[GGA-PBEsol] HfZrTi₂O₈ (No. 6): mean atomic volume = 18.5 Å^3/atom
[PET-OMAD-S (machine-learned potential)] TaRu3 (Pm-3m): mean atomic volume = 14.3 Å^3/atom
[SevenNet-l3i5 (machine-learned potential)] SrZnAlSi₂ (No. 156): mean atomic volume = 22.8 Å^3/atom
[GGA-PBE] CdMgZn₂O₄ (No. 38): mean atomic volume = 14.1 Å^3/atom
[GGA-PBE] LiCuInGaO4 (P3m1): mean atomic volume = 12.7 Å^3/atom
[PET-OMat-S (machine-learned potential)] Ti₂MnOs (No. 225): mean atomic volume = 14.1 Å^3/atom
[GGA-PBEsol] zinc germanate (No. 122): mean atomic volume = 12.0 Å^3/atom [observed: Zn2GeO4 (R-3): volume 13.41 Å³/atom (diffraction)]
[GGA-PBEsol] CaPd₂As₂ (No. 139): mean atomic volume = 18.6 Å^3/atom